DFT results

Sr2Pd3InGe4 in C222, no. 21, Al incorporated on the Ge sublattice (site 2 of 3), 1 in every 12 substituted by PET-OMat-S (machine-learned potential) => substitution energy -0.30 eV
NiAuIn2, film with its surfaces parallel to the (11-20) planes, ~8 Å thick, outermost In replaced by Al by DFT (r2SCAN) => electronic DOS in a window of about ±0.2 eV centered on the Fermi energy 0.447 states/eV per atom
ordered PbSe0.5Te0.5(100) surface in I4_1/amd, no. 141, 15.7 Å thick by hybrid DFT (HSE06) => theoretical band gap 1.02 eV; vs experimental value: bulk PbSe0.5Te0.5 (alloy, Fm-3m): band gap = 0.3 eV (300 K, optical gap)
La6AuAg2 in P-3m1, no. 164 by hybrid DFT (HSE06) => theoretical band gap 0.00 eV
Mg2Th in Fd-3m, neutral B interstitial, 24-atom cell, Mg-rich by MS-PBEl (remark: doubtful: it includes the strain energy of another functional's geometry) => energy of formation 1.07 eV
ilmenite-type MgGeO3 in R-3, Ru substituting for Ge, 1 in 8 by hybrid DFT (HSE06) (remark: doubtful) => theoretical largest spacing between adjacent energy levels near the Fermi level 2.314 eV; vs experimental value: undoped MgGeO3 (Pbca): optical gap = 5.68 eV (polycrystal, 295 K, diffuse reflectance)
ordered In0.5Ga0.5As0.5Sb0.5(110) surface in P222_1, no. 17, 4.3 Å thick by HSE12+SOC => theoretical band gap 1.99 eV
NiBiTe in Pmn21, (110) surface, 12.7 Å film by MACE-MPA-0 (machine-learned potential) => E_surf 0.44 J m-2
Ru2Co5, film with its surfaces parallel to the (0001) planes, film thickness ~14 Å, {111}-oriented with respect to the parent cubic axes, Ir in place of the outermost Ru by MS1 => electronic DOS in a window of about ±0.2 eV centered on the Fermi energy 0.867 states/eV per atom, electron spin polarization in an energy window around E_F -32.36 %, largest atomic spin magnetic moment 2.021 μB
B3 beryllium telluride by AM05 => volume per atom 22.2 Å³ per atom
NbS (niobium monosulfide) in P3m1, no. 156, Sc incorporated on the Nb sublattice, 1 in every 18 substituted by MACE-MPA-0 (machine-learned potential) => substitution energy -1.65 eV
Cu2SnTe3 in Cm, no. 8, Au incorporated on the Cu sublattice, 1 in every 10 substituted by hybrid DFT (HSE06) => electronic DOS in a window of about ±0.4 eV centered on the Fermi energy 0.062 states/eV per atom
MgTe (magnesium telluride) in R-3m, no. 166 by rVV10 => theoretical min. direct gap 1.788 eV; vs experimental value: MgTe (F-43m): band gap = 3.5 eV (quoted in the Experimental column of Table 1)
Pt4AuZn10 in C2/m, no. 12, neutral native Zn interstitial, supercell size: 45 atoms, reference: pure elements by hybrid DFT (HSE06) (remark: doubtful: it includes the strain energy of another functional's geometry) => energy of formation -0.72 eV
Al2CS in I-42d, no. 122 by DFT (r2SCAN) => cell parameter a 5.015 Å, c-axis length 9.680 Å
CdHg2STe2 in Imm2, Au substituting for Hg (next to 4 Te), 1 in 10 by DFT (r2SCAN) => substitution energy 0.80 eV
RbInP in C2/m by DFT (r2SCAN) => cell parameter a 11.38 Å, unit-cell parameter b 4.199 Å, c-axis length 8.488 Å
Y2Rh2Zn(010) surface in Immm, no. 71, 8.7 Å thick by DFT (PBEsol) => E_surf 1.64 J m-2
Hf3Ta4C7 in Cm, no. 8, N incorporated on the C sublattice (site 6 of 7), 1 in every 21 substituted by hybrid DFT (HSE06) (remark: doubtful: it includes the strain energy of another functional's geometry) => substitution energy -1.16 eV
BaIrRhGa5 in C2/m, no. 12 by r2SCAN+SOC (remark: doubtful: it includes the strain energy of another functional's geometry) => E_f -0.58 eV/atom
CrGe (chromium monogermanide), film with its surfaces parallel to the (10-10) planes, ~12 Å thick, outermost Ge replaced by Pb by DFT (LDA) => electronic DOS in a window of about ±0.2 eV centered on the Fermi energy 0.942 states/eV per atom, largest atomic spin magnetic moment 0.000 μB
LuYO4 in Cm, (010) surface, 7.3 Å film by DFT (r2SCAN) => IP 4.42 eV
TaW3S7Te in P1, no. 1, Cl incorporated on the S sublattice (site 3 of 7), 1 in every 14 substituted by mBEEF => electronic DOS in a window of about ±0.4 eV centered on the Fermi energy 0.222 states/eV per atom
Ni8CrIn7 in Fd-3m, no. 227, long dopant–dopant distance by DFT (PBEsol) => electronic DOS in a window of about ±0.4 eV centered on the Fermi energy 0.571 states/eV per atom, electron spin polarization in an energy window around E_F 2.87 %, total magnetization of the cell 8.306 μB, largest atomic spin magnetic moment 3.219 μB
YZrSb in I4/mmm, no. 139 by hybrid DFT (HSE06) => electronic DOS in a window of about ±0.4 eV centered on the Fermi energy 0.800 states/eV per atom
CrCo(001) surface in Pmma, no. 51, 17.2 Å thick by r2SCAN+rVV10 => E_vac − E_F 4.33 eV
scheelite-type lutetium orthovanadate in I4_1/a, no. 88, Ge incorporated on the vanadium sublattice, 1 in every 4 substituted by DFT (PBEsol) => substitution energy 4.50 eV
MnPd2Ga in P4/mmm, neutral Ga-on-Pd antisite, 32-atom cell by DFT (PBEsol) => electronic DOS in a window of about ±0.4 eV centered on the Fermi energy 0.539 states/eV per atom, electron spin polarization in an energy window around E_F -51.80 %, total magnetization of the cell 31.63 μB, largest atomic spin magnetic moment 3.775 μB
Zn3Se2Te in C222, no. 21, neutral H interstitial, supercell size: 24 atoms, reference: pure elements by r2SCAN+SOC (remark: doubtful: it includes the strain energy of another functional's geometry) => energy of formation 2.15 eV
Nb4Fe2NiPtSn4 in I-4 by DFT (PBEsol) => longitudinal sound speed in the polycrystalline material 5.361 km/s, shear sound speed (polycrystalline) 2.817 km/s, Debye temperature Θ_D from the average sound velocity 358.2 K
Nb2MoReSe8 in Pmm2, no. 25 by DFT (LDA) => electronic DOS in a window of about ±0.4 eV centered on the Fermi energy 0.507 states/eV per atom
BaSrPbF6 in Imm2, no. 44 by DFT (r2SCAN) => bulk modulus K 71 GPa